Calculations on GeSi5C6 [P3m1, trigonal] with DFT (PBEsol) (remark: doubtful: it includes the strain energy of another functional's geometry) yield an enthalpy of formation of -0.15 eV atom⁻¹.
As measured, Pd (Fm-3m) has a volume of 14.75 Å³/atom (diffraction). With GFN1-xTB (tight binding), we obtain for Pd [Fm-3m] a volume per atom of 15.8 Å³/atom.
With DFT (PBE), we obtain for TiAlSb2 [P-4m2, tetragonal] a crystal density of 4.246 g/cm^3, an average nearest-neighbor distance of 2.719 Å, a lattice parameter along the a axis of 4.388 Å, a c-axis length of 6.467 Å and an average nearest-neighbor distance at the 4-coordinate Sb site of 2.725 Å.
With HSE06 hybrid DFT, we obtain for InAlPSb [R3m] (+2% biaxial strain in the (0001) plane, other dimensions held) a theoretical bandgap energy of 0.50 eV.
Calculations on MnGa4 [Im-3m, cubic] ([110] axis strained uniaxially by -3%) with CHGNet 0.3.0 (machine-learned potential) yield a volume per atom of 17.7 Å³/atom.
With r2SCAN meta-GGA, we obtain for In2GaAsSb2 [Imm2, orthorhombic] ((010)-plane biaxial strain: +2.4%) a softest optical mode frequency at q = 0 (negative if unstable) of 44.03 cm⁻¹.
With DFT (PBE), we obtain for V5Pd9P7 [Amm2, orthorhombic] a lattice parameter along the a axis of 3.576 Å, a unit-cell edge length b of 26.43 Å and a c-axis length of 6.313 Å.
Calculations on Mo2S3Se [P3m1, trigonal] ([11-20] axis strained uniaxially by -0.5%) with DFT-LDA yield a volume per atom of 17.5 Å³/atom.
Calculations on Ge3Sn [P-4m2, tetragonal] ((100)-plane biaxial strain: +2%) with rSCAN yield a volume per atom of 26.7 Å³/atom.
Calculations on CsRe2P2 [I4/mmm, tetragonal] with DFT (PBEsol) yield an enthalpy of formation of -0.25 eV atom⁻¹.
With DFT-LDA, we obtain for Mo4Se3Te5 [Pm] (-3% biaxial strain in the (001) plane) (remark: doubtful) a harmonic average of the effective mass of holes over crystal directions of 0.773 mₑ.
With MACE-MPA-0 (machine-learned potential), we obtain for Zn2AgBiO4 [Pmc21] a volume per atom of 14.2 Å³/atom.
Calculations on GaAl2N3 [Cm] (Cm order with 39% unlike pairs) with DFT (PBEsol) yield a volume per atom of 10.8 Å³/atom.
With DFT (PBE), we obtain for La2CuVO6 [P4/mmm] (remark: doubtful: it includes the strain energy of another functional's geometry) an enthalpy of formation of -2.59 eV atom⁻¹.
When unstrained HfS2 (P-3m1) is measured, the band gap is 2.02 eV (300 K, transmittance and thermoreflectance). Calculations on CdI2-type HfS2 ((0001)-plane biaxial strain: -0.5%) with GW (G₀W₀@PBE) yield a theoretical bandgap energy of 1.77 eV.
With PBE+U, we obtain for Rb2Fe3ZnF12 [C2/m, monoclinic] a maximum local spin moment of 4.420 Bohr magnetons.
Calculations on rhombohedral Sb [R-3m] with PW91 (remark: doubtful) yield an electronic DOS in a window of about ±0.4 eV centered on the Fermi energy of 0.165 states/eV per atom.
In experiments on unstrained CuRh2O4 (tetragonally distorted spinel, I41/amd), the ordered moment is 0.56 μB (powder, for Cu, 4 K, neutron scattering). With DFT (PBEsol), we obtain for CuRh2O4 [Fd-3m] (+1.5% uniaxial strain along [110], other dimensions held) a maximum local spin moment of 0.229 Bohr magnetons and an E_strain of 1.527 meV per atom.
With DFT (PBEsol), we obtain for wurtzite CuCl [P63mc] a softest optical mode frequency at q = 0 (negative if unstable) of 35.33 cm⁻¹.
With DFT (PBE), we obtain for HfFe5Sn2Ge2 [Cm, monoclinic] an enthalpy of formation of -0.03 eV atom⁻¹.
With GW (G₀W₀@PBE), we obtain for PbSnSSe [Pm, monoclinic] ((001)-plane biaxial strain: -1%) a theoretical bandgap energy of 0.75 eV.
With r2SCAN meta-GGA, we obtain for CSiO4 [P-3m1, trigonal] (remark: doubtful) an average electron effective mass of 0.43 mₑ.
With DFT (PBEsol), we obtain for Ga5Al3N8 [Cm, monoclinic] (Cm configuration, 58% heteroatomic pairs) a volume per atom of 11.0 Å³/atom.
Calculations on TiCo3 [I4/mmm] with DFT (PBEsol) yield a theoretical bandgap energy of 0.00 eV.